First-principles data

With optB86b-vdW, we obtain for NbTi3O8 (P6_3mc) (remark: doubtful: it includes the strain energy of another functional's geometry) a ΔHf of -3.01 eV atom⁻¹.
Calculations on In2O3 (C2/m) (-2% biaxial strain in the (100) plane) with DFT (PBEsol) (remark: doubtful) yield a hole effective mass mh* harmonically averaged over directions of 2.911 mₑ.
Calculations on Li5Cl4Br (I4/mmm) with DFT (r2SCAN) yield an electron effective mass m* of 0.45 mₑ.
Calculations on BaSrCd4Sb4 (P2/m) with DFT (PBEsol) yield an electronic density of states near the Fermi level (within about 0.2 eV) of 0.038 states/eV per atom.
Calculations on Ti4S7Te (Pm) (+2% biaxial strain in the (001) plane) with DFT-LDA (remark: doubtful) yield an electronic density of states near the Fermi level (within about 0.4 eV) of 0.528 states/eV per atom.
With PET-MAD-S 1.6 (machine-learned potential), we obtain for TiO2 (P3221) a mean atomic volume of 19.7 Å^3/atom. As measured, TiO2 (P42/mnm) has a volume of 10.39 Å³/atom (diffraction).
With DFT (PBE), we obtain for half-Heusler MgCuSb (+0.75% biaxial strain in the (001) plane) a mean atomic volume of 20.5 Å^3/atom. When unstrained MgCuSb (F-43m) is measured, the volume is 19.55 Å³/atom (diffraction).
Calculations on BaPbHf2O6 (P4/mmm) with DFT (PBE) yield a mean atomic volume of 14.5 Å^3/atom.
With DFT-LDA, we obtain for MoVS2Se2 (P3m1) (+2.4% biaxial strain in the (0001) plane) a largest on-site spin moment of 0.394 μB.
With DFT (PBEsol), we obtain for GaAl3N4 (Cm) (-1.5% biaxial strain in the (001) plane, other dimensions held) a calculated VBM–CBM gap of 3.68 eV. Measurements on Al0.75Ga0.25N (alloy, wurtzite, P63mc) find a band gap of 5.25 eV (film, 300 K, deep-UV photoluminescence).
With PET-MAD-S 1.6 (machine-learned potential), we obtain for K6NBr3 (Fm-3m) a frequency of the lowest Γ-point optical mode (negative values denote imaginary frequencies) of -60.75 1/cm.
Calculations on HfVN2 (P4/mmm) (spins alternating (110) planes) with DFT (PBEsol) yield a mean atomic volume of 10.2 Å^3/atom.
Calculations on spinel ZnIn2O4 (Fd-3m) (-2% uniaxial strain along [110]) with PET-OMAD-S (machine-learned potential) yield an E_strain of 2.466 meV atom⁻¹ and a uniaxial stress (tension positive) of -3.228 GPa.
Calculations on Ba2CaHf3O9 (Cmmm) with DFT (PBEsol) yield an electron effective mass m* of 0.47 mₑ.
Calculations on hcp Zr (+0.5% uniaxial strain along [0001]) with EAM (force field) yield an E_strain of 0.215 meV atom⁻¹ and a uniaxial stress (tension positive) of 0.592 GPa.
With DFT (r2SCAN), we obtain for GaAlN2 (R3m) (R3m order with 50% unlike pairs) an a of 3.135 Å, a lattice constant c of 61.44 Å, a mass density of 4.751 g/cm³ and a nearest-neighbor distance averaged over all atoms of 1.902 Å.